Calculations on Ga<sub>2</sub>Se<sub>2</sub>Te (space group No. 160) with DFT-LDA yield a volume of 22 Å³ per atom. Experimentally, Ga2Se2Te (I41md) has a volume of 28.26 Å³/atom (diffraction). Calculations on Cs<sub>2</sub>LiInI<sub>6</sub> (space group No. 123) (pressurized to 0.5 GPa) with GGA-PBEsol yield a volume of 40 Å³ per atom. Calculations on Cd<sub>7</sub>S<sub>3</sub>Se<sub>2</sub>Te<sub>2</sub> (space group No. 44) (+0.5% equibiaxial strain in (010)) with Stillinger-Weber (force field) yield a volume of 28 Å³ per atom. Calculations on GaAlN2 (space group P3m1) (P3m1 order with 12% unlike pairs) with GGA-PBE yield a volume of 11 Å³ per atom.